* Zr₃Ti₂Zn in No. 123, (110) surface, t_film = 6.4 Å: GGA-PBEsol surface energy σ 1.69 J/m^2
* KCl₂ in No. 12, (010) surface, t_film = 4.3 Å: HSE calculated band gap Eg 4.30 eV
* SnSi₃CGe₃ in No. 25, Al_Si center (next to 2 C), 16.7% Al-doped: r²SCAN cell length a 3.737 Å, unit-cell parameter b 7.586 Å, cell length c 5.502 Å, average nearest-neighbor distance at the 2-coordinate dopant site 2.169 Å, relative variation of the volume per atom 0.587 %
* CoPt₂Ni₃ in No. 156, (11-20) surface, t_film = 7.9 Å: GGA-PBEsol workfunction 4.93 eV
* MgZn₂S₂Se in No. 8, As_S center (next to 1 Mg and 3 Zn), sublattice concentration 1/12: DFT-LDA net spin magnetic moment per cell 1 Bohr magnetons, maximum local spin moment 0.473 Bohr magnetons
* CdHg2Zn2Se5 in I-4m2: PET-OMat-S (machine-learned potential) formation energy -0.47 eV/atom
* Ti₂In in No. 194, (11-20) surface, t_film = 4.7 Å: DFT-LDA workfunction 4.30 eV
* La5InTe4 in I4/m: r²SCAN DOS within ~0.4 eV of EF 0.487 states/eV per atom
* W₄Rh₅Zn in No. 123, Ag_Rh center (site 2 of 3), 20% Ag-doped: HSE DOS within ~0.4 eV of EF 0.431 states/eV per atom
* PdCuSn in No. 139, (001) surface, t_film = 13.5 Å: GGA-PBEsol (remark: doubtful) DOS within ~0.2 eV of EF 0.487 states/eV per atom
* Sc₂Sb₂Se₃Te₃ in No. 8, nanosheet, 1L: HSEsol+SOC calculated band gap Eg 0.81 eV
* MgAg₂GeSe₄ in No. 82, (100) surface, t_film = 11.9 Å: HISS calculated band gap Eg 2.11 eV
* WPt₁₂ in No. 204, (001) surface, t_film = 3.7 Å: GAM (remark: doubtful: it includes the strain energy of another functional's geometry) surface energy σ 1.67 J/m^2
* HfSbTe4 in C2/m: r2SCAN+D3(BJ) cell volume per atom 32.0 Å³ per atom
* B4PAs2Sb in R3m: HSE calculated direct band gap 2.444 eV, hole effective mass mh* harmonically averaged over directions 0.274 mₑ
* Sc₂NiCu₆ in No. 12, (100) surface, t_film = 10.9 Å: r²SCAN surface energy σ 1.88 J/m^2
* CsTlTeSe₂ in No. 12, (001) surface, t_film = 9.0 Å: DFT-LDA calculated band gap Eg 0.00 eV
* AlB₃PAs₃ in No. 6: r²SCAN cell length a 5.791 Å, unit-cell parameter b 3.460 Å, cell length c 6.135 Å, crystal density 4.257 g cm⁻³, nearest-neighbor distance averaged over all atoms 2.102 Å, average distance between As and its 4 nearest neighbours 2.187 Å
* WRh₃ in No. 59, (001) surface, t_film = 4.7 Å: HSE workfunction 5.06 eV
* SmScSi in No. 139: GGA-PBEsol cell length a 4.243 Å, cell length c 15.68 Å, crystal density 5.256 g cm⁻³, nearest-neighbor distance averaged over all atoms 2.938 Å, minimum interatomic distance 2.843 Å [experiment: a = 4.255, c = 15.56 Å (diffraction)]
* AuI in No. 67, Cl_I center, sublattice concentration 1/16: HSE06+D3(BJ) (remark: doubtful: it includes the strain energy of another functional's geometry) energy of substitution 0.18 eV
* Ti₃VC₂N₂ in No. 123, Nb_V center, sublattice concentration 1/4: optB88-vdW DOS within ~0.4 eV of EF 0.425 states/eV per atom
* Ti₂In₂N in No. 166, (11-20) surface, t_film = 6.2 Å: r²SCAN nearest-neighbor distance averaged over all atoms 2.336 Å, distance between the top and bottom atomic planes of the slab 4.891 Å, minimum interatomic distance 1.931 Å
* Mg₅Rh₄Ga₂ in No. 2: HSE calculated band gap Eg 0.00 eV
* Cu₃NiO₄ in No. 69: GGA-PBEsol (remark: doubtful) cell volume per atom 10.4 Å³ per atom
* IrPtSi₄ in No. 70: GGA-PBEsol DOS within ~0.4 eV of EF 0.213 states/eV per atom
* HfTaSe₂Te₂ in No. 8: DFT-LDA DOS within ~0.2 eV of EF 0.438 states/eV per atom
* Rb₄K₂Fe₂O₅ in No. 8: HLE16 maximum local spin moment 3.432 Bohr magnetons
* MnHfF₆ in No. 225, neutral Mn_Hf center, 32-atom cell, chemical potentials of the pure elements: r2SCAN+rVV10 defect formation energy 6.92 eV
* WRh8 in I4/mmm, (100) surface, 8.1 Å film: r²SCAN DOS within ~0.2 eV of EF 1.108 states/eV per atom
* ordered InSe₀.₅S₀.₅ in No. 31, (110) surface, t_film = 11.4 Å: DFT-LDA (remark: doubtful: it includes the strain energy of another functional's geometry) surface energy σ 0.87 J/m^2
* Na₃Ba₃AsSb₂ in No. 189, (10-10) surface, t_film = 21.6 Å: GGA-PBEsol CBM depth below vacuum 2.34 eV